r2SCAN run on monoclinic LiTi3N4 (C2/m, monoclinic) finished: cell volume per atom = 9 Å^3/atom
PBEsol, Reuss's bound at 300 K run on tetragonal BaMg2Au4 (I4/mmm, tetragonal) finished: Reuss lower bound on the bulk modulus at room temperature from GGA-PBEsol = 68.4 GPa
PBEsol run on tetragonal CuAu2 (I4/mmm, tetragonal) finished: electron-phonon resistivity at room temperature along the direction of highest conductivity = 3.06 μΩ-cm, ratio of the largest to the smallest principal resistivity = 1.04, resistivity due to phonon scattering at 77 K, calculated with Ziman's formula = 0.64 μΩ-cm, temperature coefficient of the phonon-limited resistivity at room temperature = 0.34 % per K, electron momentum relaxation time at room temperature (Drude model) = 23.3 fs, plasma frequency (PBEsol) = 8.24 eV
phonons alone in r2SCAN, at 300 K run on tetragonal ScMgRhPt (P42/mmc, tetragonal) finished: electron MFP at room temperature from r²SCAN = 24.7 nm
r2SCAN run on Sr3MoO6 (R-3) finished: ΔEf = -2.8 eV per atom
r2SCAN+rVV10, for the best-conducting or the mean polarisation run on rhombohedral Na2AlO2 (R-3m, rhombohedral) finished: photon energy at which the interband ε2 reaches 1 for the best-conducting or the mean polarization = 8.47 eV, lowest plasmon energy (best-conducting or mean polarization) = 2.97 eV
r2SCAN with spin-orbit coupling run on hexagonal W2N3H (P63/mmc, hexagonal) finished: r2SCAN distance in energy of the closest Weyl or Dirac crossing from the Fermi level = 0.04 eV, momentum-space distance between the Weyl points closest to the Fermi energy, calculated with r2SCAN = 0.00 Å⁻¹
r2SCAN+rVV10 run on monoclinic RbBiS2 (C2/c, monoclinic) finished: pressure coefficient of the mean refractive index = 77.16 10⁻³ per GPa, maximum stress-optic coefficient = 106.65 per TPa, maximum M2 (longitudinal acoustic mode) = 342.11 10⁻¹⁵ s³/kg, max. Brillouin FOM (n⁷p²/ρv) = 2762 10⁻⁹ m² s/kg
r2SCAN+rVV10 run on Nb5B8S2 (P-3m1) finished: largest principal value of the plasma frequency tensor = 4.93 eV, difference between the maximum and minimum plasma frequencies = 4.17 eV
r2SCAN run on tetragonal SrTl2Ga2 (I4/mmm, tetragonal) finished: calculated E_gap = 0.0 eV
r2SCAN+rVV10 with independent particles and G0W0's gap, at 589 nm run on tetragonal Cs2SCl5 (P4/mmm, tetragonal), gap: G0W0, wavelength: 589, thickness: 500 finished: refractive index n at 589 nm (below the direct band gap) = 2.28, birefringence at 589 nm (if below the direct band gap) = 0.729
r2SCAN+D4 run on β-antimony tribromide finished: cell volume per atom = 35 Å^3/atom [experimental value: volume = 34.31 Å³/atom (diffraction)]
r2SCAN run on orthorhombic BaAu2H (Imm2, orthorhombic) finished: magnetic moment = 0.0 μB/atom
r2SCAN+rVV10 run on Sc2AlSi2 (P4/mbm) finished: ΔEf = -0.8 eV per atom
HSE06 run on orthorhombic KTaSeF4 (Cmc21, orthorhombic) finished: calculated minimum vertical gap between the valence and conduction bands = 4.33 eV
r2SCAN+rVV10 run on rhombohedral SbF3 (antimony(III) fluoride) (R3m, rhombohedral) finished: magnetic moment = 0.0 μB/atom
r2SCAN+rVV10 run on LiPO3 (Cc) finished: static relative permittivity = 4
r2SCAN+rVV10 run on monoclinic Li3Y4Ir2I6 (Pm, monoclinic) finished: ΔEf = -1.2 eV per atom
r2SCAN+rVV10 run on Ca2C6P (P-3m1) finished: solar absorptance αs (flat surface) = 61 %, −Re(ε)/Im(ε) at a wavelength of 633 nm = 0.00, reflectance at 633 nm = 18 %
r2SCAN run on orthorhombic SrPd2H3 (Immm, orthorhombic) finished: ρ = 7.09 g cm⁻³, crystal binding energy relative to isolated atoms = 3.30 eV per atom, density of states at the Fermi level = 0.123 per eV per atom
PBEsol run on TaRh2B2 (P31) finished: cell volume per atom = 11 Å^3/atom
r2SCAN run on hexagonal Mn3Pd3Si2As (P-62m, hexagonal) finished: degree of spin polarization of the current = 76 %, smallest unscreened plasma frequency for any polarisation direction = 3.25 eV, largest principal value of the plasma frequency tensor = 3.26 eV, resistivity scaling figure of merit ρ0 × λ = 25.3 10⁻¹⁶ Ω m², best-axis resistivity scaling figure of merit ρ0 × λ = 25.1 10⁻¹⁶ Ω m², ρλ along the worst axis = 25.5 10⁻¹⁶ Ω m²
r2SCAN run on trigonal LaCuAsH (P3m1, trigonal) finished: ρ = 6.96 g cm⁻³, crystal binding energy relative to isolated atoms = 4.26 eV per atom
PBEsol run on Cs2LiAlAs2 (Ibam) finished: ρ = 4.39 g cm⁻³
r2SCAN run on cubic Hf6PbSn (Pm-3, cubic) finished: ΔEf = -0.1 eV per atom
PBEsol run on cubic Ti3As (Pm-3n, cubic) finished: cell volume per atom = 15 Å^3/atom
Boltzmann transport at a constant relaxation time (r2SCAN's bands fitted to HSE06's, with spin-orbit coupling) run on cubic Sr2TiGeO6 (Fm-3m, cubic), temperature: 600, bands: hse06, doping: 21 finished: thermopower at 600 K for electron doping of 10²¹ cm⁻³ within the constant scattering time approximation = -224 μV/K, m*_cond (n-type, n = 10²¹ cm⁻³, T = 600 K) = 2.52 m₀, n-type Fermi surface complexity factor Nv*K* (10²¹ cm⁻³, 600 K) = 3.6, peak thermoelectric power factor (PF) for electrons at 600 K with a constant relaxation time of 10 fs = 56.3 μW/(cm K²), maximum n-type power factor along the best axis at 600 K (τ = 10 fs) = 56.3 μW/(cm K²), ratio of the maximum n-type power factor along the best axis to the worst-axis power factor at the same carrier concentration and 600 K = 1.0
r2SCAN+D4 run on monoclinic BiS2 (bismuth disulfide) (C2/m, monoclinic) finished: ρ = 6.24 g cm⁻³, energy relative to competing phases = 13 meV atom⁻¹
G0W0 with spin-orbit coupling run on tetragonal CdZnS2 (I-42d, tetragonal) finished: calculated E_gap = 2.9 eV
PBEsol, quasi-harmonic to first order run on cubic Ac4Rh3 (I-43d, cubic) finished: direction-averaged linear CTE at room temperature from PBEsol = 13.7 ppm/°C, mean linear CTE (300–1000 K, PBEsol) = 13.8 ppm/°C, Grüneisen γ (PBEsol, 300 K) = 1.67, PBEsol thermal pressure coefficient at room temperature = 2.51 MPa/K
r2SCAN run on orthorhombic NbGaGe (Fdd2, orthorhombic) finished: electrical resistivity due to phonon scattering at room temperature in the direction of highest conductivity, calculated with r²SCAN = 20.17 μΩ-cm, ratio of the largest to the smallest principal resistivity calculated with r2SCAN = 1.05, phonon-limited resistivity at 77 K from the Ziman formula (r2SCAN) = 2.93 μΩ-cm, phonon-limited (1/ρ)(dρ/dT) at room temperature from r2SCAN = 0.367 % per K, Drude relaxation time at room temperature (r2SCAN) = 12.7 fs, ħω_p (r²SCAN) = 4.33 eV
HSE06 run on rhombohedral LiZnPO4 (lithium zinc phosphate) (R3, rhombohedral) finished: calculated minimum vertical gap between the valence and conduction bands = 6.30 eV